First-principles data

With PBEsol, we obtain for rock-salt CsCl (#225) a cell volume per atom of 41.1 Å³/atom. Measurements on it find a volume of 43.24 Å³/atom (diffraction). With WC, we obtain for BaPbHf2O6 (#123) a cell volume per atom of 14.2 Å³/atom. With rev-vdW-DF2, we obtain for Sn2Pd (I4/mmm) a cell volume per atom of 22.0 Å³/atom. When Sn2Pd (I41/acd) is measured, the volume is 21.37 Å³/atom (diffraction). Calculations on Sc2YAlO6 (#187) with SevenNet-0 (machine-learned potential) yield a cell volume per atom of 12.6 Å³/atom. Calculations on ordered Hg0.5Zn0.5Te (#160) (+1% biaxial strain parallel to (11-20)) with PET-OMat-S+D3(BJ) (machine-learned potential) yield a cell volume per atom of 32.0 Å³/atom. Calculations on Ag2AuBi (F-43m) with PBE yield a cell volume per atom of 21.2 Å³/atom. Calculations on La2MnAlO6 (#123) with PET-OMat-S (machine-learned potential) yield a cell volume per atom of 11.6 Å³/atom. Calculations on Ta2As3 (#62) with PET-OMAD-S (machine-learned potential) yield a cell volume per atom of 17.5 Å³/atom. With rSCAN, we obtain for WC-type NbN (at 9 GPa) a cell volume per atom of 10.8 Å³/atom. Experiment gives NbN (P-6m2) at ambient pressure a volume of 10.44 Å³/atom (diffraction). Calculations on Ga3P2Sb (P3m1) with PBEsol yield a cell volume per atom of 22.7 Å³/atom. With PBE+D3(BJ), we obtain for CuAl3 (#164) a cell volume per atom of 14.5 Å³/atom. With WC, we obtain for rock-salt PbTe (Fm-3m) (-2% biaxial strain in the (001) plane) a cell volume per atom of 32.0 Å³/atom. Measurements on unstrained PbTe (Fm-3m) find a volume of 33.61 Å³/atom (298 K, diffraction).